When Li on the Zn site (next to 3 Pd) in Ba₄PdCuZn₂ [P-6m2] (site fraction 1/8) is calculated with r2SCAN, the unit-cell edge length a is 4.537 Å, the unit cell dimension c is 17.15 Å, the mean distance between the dopant and its 3 nearest neighbours is 2.695 Å and the per-atom volume change ΔV/V0 is 0.457 %. We ran r2SCAN on Fe3Si [Fm-3m] and found that its unit-cell edge length a is 5.621 Å. Measurements on it find a = 5.65 Å (cubic AlFe3-type, powder, 300 K, X-ray diffraction). When Re on the Ta site (3-fold site) in hexagonal perovskite Ba₅Ta₄O₁₅ (site fraction 1/4) is calculated with r2SCAN, the unit-cell edge length a is 5.792 Å, the unit cell dimension c is 11.77 Å, the mean distance between the dopant and its 3 nearest neighbours is 1.851 Å and the per-atom volume change ΔV/V0 is -0.969 %. We ran PBEsol on In substituting for Ga (site 2 of 3) in U2RuGa8 [P4/mmm] (12.5% In) (remark: not the ground state) and found that its unit-cell edge length a is 4.337 Å, its unit cell dimension c is 10.80 Å, its mean distance between the dopant and its 12 nearest neighbours is 3.024 Å and its per-atom volume change ΔV/V0 is 3.475 %. We ran r2SCAN on P on the S site (site 2 of 4) in Cd₈S₄SeTe₃ [Pm] (site fraction 1/8) and found that its unit-cell edge length a is 10.46 Å, its cell parameter along the b axis is 4.270 Å, its unit cell dimension c is 10.47 Å, its mean distance between the dopant and its 4 nearest neighbours is 2.502 Å and its per-atom volume change ΔV/V0 is -0.355 %. We ran r2SCAN+rVV10 on P substituting for Bi (site 2 of 2) in GeBi4Te7 [P-3m1] (1 in 12) and found that its unit-cell edge length a is 4.334 Å, its unit cell dimension c is 24.29 Å, its mean distance between the dopant and its 6 nearest neighbours is 2.988 Å and its per-atom volume change ΔV/V0 is -1.147 %. When Cd2Zn3SSe4 [R3m] is calculated with r2SCAN, the unit-cell edge length a is 4.092 Å and the unit cell dimension c is 50.50 Å. When Sc substituting for Mg in chalcopyrite MgSiAs2 [I-42d] (1 in 16) is calculated with r2SCAN, the unit-cell edge length a is 5.936 Å, the unit cell dimension c is 10.64 Å, the mean distance between the dopant and its 4 nearest neighbours is 2.658 Å and the per-atom volume change ΔV/V0 is 0.199 %. When Sc on the Ti site (next to 2 Ir and 6 Ru) in Ti₆Ru₅Ir [Immm] (site fraction 1/12) is calculated with r2SCAN, the unit-cell edge length a is 4.355 Å, the cell parameter along the b axis is 6.160 Å, the unit cell dimension c is 13.06 Å, the mean distance between the dopant and its 8 nearest neighbours is 2.704 Å and the per-atom volume change ΔV/V0 is 1.045 %. When TaCu3 [P4/mmm] is calculated with r2SCAN, the unit-cell edge length a is 2.839 Å and the unit cell dimension c is 6.511 Å. When Re substituting for Ge in beta-Ge3N4 [P63/m] (1 in 18) is calculated with HSE06, the unit-cell edge length a is 8.013 Å, the unit cell dimension c is 3.099 Å, the mean distance between the dopant and its 4 nearest neighbours is 1.945 Å and the per-atom volume change ΔV/V0 is 0.751 %. We ran r2SCAN on Mg₃HgS₄ [P-43m] and found that its unit-cell edge length a is 5.724 Å. We ran r2SCAN on LiLa2AuO2Se2 [P-4m2] and found that its unit-cell edge length a is 4.120 Å and its unit cell dimension c is 9.102 Å. When Ca on the K site in K₂NaRhH₆ [P-3m1] (site fraction 1/12) is calculated with r2SCAN, the unit-cell edge length a is 5.737 Å, the unit cell dimension c is 5.640 Å, the mean distance between the dopant and its 9 nearest neighbours is 2.533 Å and the per-atom volume change ΔV/V0 is -2.603 %. We ran r2SCAN on Zr₃MoAl₂N₂ [P3m1] and found that its unit-cell edge length a is 3.195 Å, its unit cell dimension c is 14.05 Å, its crystal density is 6.039 g/cm³, its mean NN distance is 2.379 Å and its separation of the closest pair of atoms is 2.140 Å. We ran r2SCAN on Ac₄CoCl₅ [C2/m] and found that its unit-cell edge length a is 9.576 Å, its cell parameter along the b axis is 17.61 Å and its unit cell dimension c is 4.104 Å. When W on the Mo site in D019 MoCo₃ (site fraction 1/6) is calculated with PBEsol, the unit-cell edge length a is 5.037 Å, the unit cell dimension c is 4.031 Å, the mean distance between the dopant and its 12 nearest neighbours is 2.518 Å and the per-atom volume change ΔV/V0 is 0.124 %. We ran r2SCAN on zinc-blende ZnS [F-43m] and found that its unit-cell edge length a is 5.385 Å. In the lab, it shows a = 5.406 Å (zincblende). We ran r2SCAN on Ca substituting for Cd in cinnabar-type CdTe [P3121] (3.7% Ca) and found that its unit-cell edge length a is 4.553 Å, its unit cell dimension c is 10.51 Å, its mean distance between the dopant and its 4 nearest neighbours is 3.116 Å and its per-atom volume change ΔV/V0 is 0.246 %. We ran r2SCAN on H on the O site (6-fold site) in BaNb₄O₆ [P4/mmm] (site fraction 1/24) and found that its unit-cell edge length a is 4.201 Å, its unit cell dimension c is 8.173 Å, its mean distance between the dopant and its 2 nearest neighbours is 2.094 Å and its per-atom volume change ΔV/V0 is -0.085 %. We ran r2SCAN on Ti on the Hf site in HfZr₄Zn₅ [P4/mmm] (site fraction 1/4) and found that its unit-cell edge length a is 3.305 Å, its unit cell dimension c is 16.56 Å, its mean distance between the dopant and its 8 nearest neighbours is 2.757 Å and its per-atom volume change ΔV/V0 is -0.645 %. We ran HSE06 on SrSbO2Cl [P21/m] and found that its unit-cell edge length a is 6.927 Å, its cell parameter along the b axis is 4.159 Å, its unit cell dimension c is 7.715 Å, its crystal density is 4.261 g/cm³, its mean NN distance is 2.266 Å and its ∠(a, c) of the conventional cell is 103.9 °. When Y₂CuSe [R-3m] is calculated with r2SCAN, the unit-cell edge length a is 3.939 Å and the unit cell dimension c is 21.26 Å. We ran r2SCAN on Ba₂Pd₄InSn₃ [P-4m2] and found that its unit-cell edge length a is 4.781 Å and its unit cell dimension c is 10.73 Å. We ran r2SCAN on Ti on the In site in Ra₂CuInO₄ [P4/mmm] (site fraction 1/4) and found that its unit-cell edge length a is 4.217 Å, its unit cell dimension c is 8.113 Å, its mean distance between the dopant and its 6 nearest neighbours is 2.008 Å and its per-atom volume change ΔV/V0 is -1.947 %. We ran PBEsol on S on the N site (next to 2 Ge and 1 Hf) in HfGeN₂O [Cm] (site fraction 1/14) and found that its unit-cell edge length a is 11.39 Å, its cell parameter along the b axis is 3.318 Å, its unit cell dimension c is 5.376 Å, its mean distance between the dopant and its 3 nearest neighbours is 2.380 Å and its per-atom volume change ΔV/V0 is 2.376 %. We ran PBEsol on Cu on the Co site (next to 6 Co and 6 Pd) in Co₂Pd₃Ni₂ [R3m] (12.5% Cu doping) and found that its unit-cell edge length a is 2.622 Å, its unit cell dimension c is 43.95 Å, its mean distance between the dopant and its 12 nearest neighbours is 2.611 Å and its per-atom volume change ΔV/V0 is 0.225 %. We ran r2SCAN on Ti₅Ge [C2/m] and found that its unit-cell edge length a is 3.943 Å, its cell parameter along the b axis is 13.02 Å and its unit cell dimension c is 3.844 Å. When Si substituting for As (4-fold site) in Ca2MgRh4As3 [P-4m2] (1 in 12) is calculated with r2SCAN, the unit-cell edge length a is 4.014 Å, the unit cell dimension c is 11.01 Å, the mean distance between the dopant and its 4 nearest neighbours is 2.377 Å and the per-atom volume change ΔV/V0 is -0.476 %. We ran r2SCAN on Pb on the Al site in Pd₃Al [I4/mcm] (site fraction 1/8) and found that its unit-cell edge length a is 5.408 Å, its unit cell dimension c is 8.136 Å, its mean distance between the dopant and its 8 nearest neighbours is 2.738 Å and its per-atom volume change ΔV/V0 is 2.189 %. When MgNbGa₂ [P4/mmm] is calculated with r2SCAN, the unit-cell edge length a is 4.115 Å and the unit cell dimension c is 3.887 Å. When Rb₂MgFeH₆ [P-3m1] is calculated with HSE06, the unit-cell edge length a is 6.015 Å and the unit cell dimension c is 4.784 Å.